[DFT-PBE] trigonal ordered Sn0.375Si0.125Ge0.5 (space group P3m1), +1% biaxial strain in the (0001) plane: lattice constant a = 4.320 Å, lattice constant c = 14.02 Å, crystallographic density Dx = 4.944 g/cm^3, mean NN distance = 2.597 Å, distance from tin to the closest atom in its first coordination shell = 2.619 Å, longest Sn bond length in the first coordination shell = 2.714 Å
[DFT-r2SCAN] trigonal ordered Ta0.375Nb0.625N (space group P3m1), +0.5% uniaxial strain along [0001]: atomic volume = 11 Å³ per atom
[DFT-PBEsol] cubic KSnI3 (remark: doubtful: the k-mesh, or the interpolation on it, may be too coarse; without LO-TO splitting): maximum zone-center phonon frequency (no LO-TO splitting) = 52 cm-1
[DFT-PBE] hcp Ta: crystallographic density Dx = 16.04 g/cm^3, mean NN distance = 2.901 Å, lattice constant a = 2.901 Å, lattice constant c = 5.141 Å, closest interatomic contact involving tantalum = 2.901 Å [measured: Ta (cubic, Im-3m): density = 16.6 g/cm³]
[DFT-PBE] orthorhombic ordered AlP0.75As0.25 (space group Amm2), +1% biaxial strain in the (001) plane: lattice constant a = 3.972 Å, b-axis length = 7.944 Å, lattice constant c = 11.01 Å, crystallographic density Dx = 2.636 g/cm^3, mean NN distance = 2.403 Å, distance from aluminum to the closest atom in its first coordination shell = 2.389 Å
[DFT-PBE] YFe7Co3 (space group R-3c): atomic volume = 14 Å³ per atom
[PET-OMAD-S (machine-learned potential)] InGaN2 (space group P-4m2), +1% biaxial strain in the (001) plane: lowest zone-center optical phonon frequency (negative if imaginary) = 144.2 cm-1
[SevenNet-l3i5 (machine-learned potential)] cubic Ru3Sb (space group Pm-3m): vL (polycrystal) = 5.192 km s⁻¹, polycrystalline transverse sound velocity = 1.952 km s⁻¹, Debye temperature (elastic) = 266.1 K
[DFT-PBEsol] rock-salt BaS (space group Fm-3m), +1% uniaxial strain along [110]: crystallographic density Dx = 4.378 g/cm^3, mean NN distance = 3.172 Å, distance from sulfur to the closest atom in its first coordination shell = 3.172 Å, longest S bond length in the first coordination shell = 3.182 Å, mean transverse normal strain = -0.297 % [measured: unstrained BaS (Fm-3m): density = 4.25 g/cm³]
[PBE+U] monoclinic CsNi2As6O18 (space group Cm): max. atomic spin moment ms = 1.710 μ_B
[WC] Al2SbAs (space group R3m): theoretical band-gap energy = 0.3 eV
[RPBE] monoclinic ZrTaWSi6 (space group P2): N(E) within ~0.2 eV of EF = 0.306 states/eV per atom
[DFT (LDA)] monoclinic BiSbTe3 (space group Cm) (remark: doubtful): N(E) within ~0.2 eV of EF = 0.056 states/eV per atom
[DFT-PBE] anti-NiAs-type NbN, +0.8% biaxial strain in the (0001) plane: out-of-plane strain normal to (0001) = -0.397 %
[EAM (force field)] face-centered cubic Pd, at 5 GPa: atomic volume = 14 Å³ per atom [measured: Pd (Fm-3m) at ambient pressure: volume = 14.75 Å³/atom (diffraction)]
[DFT-PBEsol] hexagonal InCu2 (space group P6/mmm), on the lattice of LaCu2: mean NN distance = 2.680 Å, ⟨dNN⟩ (In site, 12-fold coordination) = 3.100 Å
[EAM (force field)] W2AgPt (space group Pmm2): atomic volume = 17 Å³ per atom
[r2SCAN+D3(BJ)] rhombohedral AgGaSSe (space group R3m): N(E) within ~0.2 eV of EF = 0.380 states/eV per atom
[SevenNet-0 (machine-learned potential)] Pb2ZrNbO6 (space group R3m): energy difference ΔE with respect to the P4/mmm phase = -12.78 meV atom⁻¹
[DFT-PBE] L10 NiFe (space group P4/mmm): lattice constant a = 2.514 Å, lattice constant c = 3.576 Å, crystallographic density Dx = 8.412 g/cm^3, mean NN distance = 2.514 Å, distance from nickel to the closest atom in its first coordination shell = 2.514 Å, longest Ni bond length in the first coordination shell = 2.522 Å [measured: a = 2.533, c = 3.582 Å (diffraction); NiFe (tetrataenite, P4/mmm): density = 8.275 g/cm³ (calculated from cell)]
[PET-OMAD-S (machine-learned potential)] orthorhombic InGaAsBi (space group Pmm2): heat of formation = 0.0 eV/atom
[PET-OMat-S (machine-learned potential)] tetragonal PbZrO2Se (space group P4/mmm): atomic volume = 19 Å³ per atom
[DFT-PBEsol] hexagonal Y2MnCoO6 (space group P-6m2) (remark: not the ground state): lattice constant a = 3.507 Å, lattice constant c = 11.28 Å, crystallographic density Dx = 5.362 g/cm^3, mean NN distance = 1.955 Å
[HSE06@PBE] anatase-type ZrO2, +3% uniaxial strain along [001]: theoretical band-gap energy = 6.1 eV [measured: unstrained ZrO2 (phase not stated): band gap = 5.8 eV (indirect)]
[rev-vdW-DF2] tetragonal Sr2TiNbO6 (space group P4/mmm), -3% biaxial strain in the (001) plane: N(E) within ~0.2 eV of EF = 0.191 states/eV per atom
[DFT-PBEsol] tetragonal MnZn2S3 (space group I-4m2) (remark: doubtful): electron effective mass = 0.75 mₑ
[DFT-r2SCAN] monoclinic SnWO5 (space group Cm), +0.75% biaxial strain in the (001) plane: elastic strain energy = 0.930 meV atom⁻¹, mean in-plane normal stress in the tension-positive convention = 1.742 GPa
[DFT-PBE] orthorhombic Ba2SrTi3O9 (space group Pmm2), +2% uniaxial strain along [010], other dimensions held: uniaxial stress σ (positive in tension) = 4.859 GPa
[PET-MAD-S 1.6+D3(BJ) (machine-learned potential)] wurtzite CdS (space group P63mc): atomic volume = 25 Å³ per atom [measured: volume = 25.12 Å³/atom (diffraction)]
[PBE+D3] Zn4SeTe3 (space group P-4m2): orientationally averaged effective hole mass (harmonic average) = 0.191 mₑ
[DFT (LDA)] monoclinic Mg4Zn3O7 (space group Cm), +1.5% uniaxial strain along [001] (remark: doubtful): orientationally averaged effective hole mass (harmonic average) = 1.401 mₑ
[PBE+D3(BJ)] trigonal LiTi3Se6 (space group P-3m1): lattice constant a = 3.514 Å, lattice constant c = 18.11 Å, crystallographic density Dx = 5.355 g/cm^3, mean NN distance = 2.554 Å, distance from titanium to the closest atom in its first coordination shell = 2.531 Å, longest Ti bond length in the first coordination shell = 2.585 Å